Simulation summary

Within r2SCAN, Hg4 Pt1 in No. 229 is found to have a r2SCAN electron-phonon resistivity at 300 K in the lowest-resistivity direction of 20.66 μΩ cm, a resistivity anisotropy ρ<sub>max</sub>/ρ<sub>min</sub> (r2SCAN) of 1, a phonon contribution to the resistivity at 77 K (Ziman formula, r2SCAN meta-GGA) of 4.79 μΩ cm, a temperature coefficient of the phonon-limited resistivity at 300 K in r2SCAN of 0.34 % per K, a τ<sub>Drude</sub> (300 K, r2SCAN) of 21.5 fs and a ħω_p (r²SCAN) of 3.32 eV. Within r2SCAN+rVV10, Na2CdSn in P63/mmc is found to have a heat of formation of -0.27 eV/atom. uranyl sulphate in No. 84 was studied in r2SCAN, where its cell volume per atom equals 15.9 A^3/atom. Experimentally, UO2(SO4) (P21/c) has a volume of 15.08 Å³/atom (diffraction). Ba2 Br1 Ir1 Ni1 in No. 187 was studied in r2SCAN+rVV10, where its net magnetization equals 0.00 μB per atom. Within r2SCAN, Cu4 In1 Sn1 in No. 216 is found to have a mass density of 9.02 g/cm³, an energy above the convex hull of competing phases of 54 meV atom⁻¹, a cohesive energy E<sub>c</sub> of 3.50 eV/atom and a N(E<sub>F</sub>) of 0.22 per eV per atom. NiBeSi3 in R3m was studied in r2SCAN, where its mass density equals 3.31 g/cm³, its cohesive energy E<sub>c</sub> equals 4.53 eV/atom and its N(E<sub>F</sub>) equals 0.349 per eV per atom. Within r2SCAN+rVV10, Br1 F1 Ge1 in No. 62 is found to have a mass density of 4.13 g/cm³, an energy above the convex hull of competing phases of 55 meV atom⁻¹ and a cohesive energy E<sub>c</sub> of 3.48 eV/atom. Rh2O3 in Pbcn was studied in HSE06, where its calculated bandgap energy equals 2.54 eV. As measured, Rh2O3 (corundum, R-3c) has an optical gap of 1.22 eV (298 K, indirect, reflectance). Be1 Ge1 N2 in No. 115 was studied in HSE06, where its calculated lowest direct bandgap equals 4.34 eV, its mass density equals 4.98 g/cm³ and its energy above the convex hull of competing phases equals 8 meV atom⁻¹. Measurements on Be1 Ge1 N2 (Pmc21) find a band gap of 4.9 eV (powder, diffuse reflectance). Nd1 Re2 Si2 in No. 74 was studied in PBEsol, quasi-harmonic to first order, where its mean linear CTE (300–1000 K, PBEsol) equals 6.9 10⁻⁶/K, its direction-averaged linear CTE at 300 K from PBEsol equals 6.4 10⁻⁶/K and its PBEsol Grüneisen parameter γ at 300 K equals 1.34. Within HSE06+D3, Al1 In1 S3 in No. 9 is found to have a heat of formation of -0.93 eV/atom. HgZn4Te5 in Imm2 was studied in r2SCAN+rVV10, where its calculated bandgap energy equals 1.18 eV. Be1 Pt1 Zn1 in No. 129 was studied in r2SCAN, where its mass density equals 12.07 g/cm³, its cohesive energy E<sub>c</sub> equals 4.15 eV/atom and its N(E<sub>F</sub>) equals 0.35 per eV per atom. Within Boltzmann equation in PET-MAD, on a structure that the potential relaxed and DFT didn't, Co2 O6 Te1 in No. 162 (temperature: 300) is found to have an average lattice thermal conductivity at 300 K from the Boltzmann transport equation with a machine-learned potential of 32.17 W/m·K, a largest principal value of the lattice thermal conductivity tensor at 300 K (machine learning interatomic potential, phonon BTE) of 32.47 W/m·K, a κ<sub>L</sub> along the lowest-κ direction at 300 K (MLIP, BTE) of 31.57 W/m·K, a lattice thermal conductivity anisotropy ratio κ<sub>max</sub>/κ<sub>min</sub> at 300 K (BTE, machine-learned potential) of 1.03, a direction-averaged LTC in the isotopically pure limit at 300 K (MLP-based phonon BTE) of 32.85 W/m·K and an average phonon broadening relative to mode frequency at 300 K from the BTE with a machine-learning force field of 0.7 %. Within r2SCAN, ordered In<sub>0.5</sub>Al<sub>0.5</sub>S in No. 15 is found to have an electron effective mass m* of 0.22 m₀. Within phonons at Γ and the response to a field (r2SCAN+rVV10), Ag1 Lu1 Se2 in No. 19 (temperature: 300, bands: hse06, carriers: electrons, doping: 19) is found to have a static dielectric constant used in AMSET of 16.2 and an effective polar optical phonon energy of 23 meV. Within r2SCAN, Rh1 Sn2 in No. 140 is found to have a mass density of 9.56 g/cm³, an energy above the convex hull of competing phases of 51 meV atom⁻¹, a cohesive energy E<sub>c</sub> of 4.34 eV/atom and a N(E<sub>F</sub>) of 0.39 per eV per atom. In the lab, Rh1 Sn2 (CoGe2 type) shows a density of 9.39 g/cm³ (low-temperature form). Within r2SCAN, SrZnOTe in R3m is found to have a mass density of 5.25 g/cm³ and a cohesive energy E<sub>c</sub> of 3.93 eV/atom. Cu1 Sn2 Sr1 in No. 63 was studied in r2SCAN, where its cell volume per atom equals 25.5 A^3/atom. In experiments on it, the volume is 25.24 Å³/atom (diffraction). Within r2SCAN, Ag1 Ba1 Cu1 in No. 187 is found to have a cell volume per atom of 27.3 A^3/atom. P4 Si2 W1 in No. 194 was studied in r2SCAN+rVV10 with independent particles and HSE06's gap, at long wavelengths, where its static birefringence Δn (IPA) equals 0.637 and its static refractive index in the independent-particle approximation equals 3.69. Within RPBE, Ca2 Li1 Np1 O6 in No. 14 (compare: mixture) is found to have a DFT-RPBE band gap energy E<sub>g</sub> of 1.20 eV. irarsite (IrAsS) in No. 198 was studied in r2SCAN (remark: without LO-TO splitting), where its highest-frequency Γ mode without LO–TO splitting equals 393 cm⁻¹. Na1 P1 Sn1 in No. 186 was studied in rev-vdW-DF2, where its heat of formation equals -0.31 eV/atom.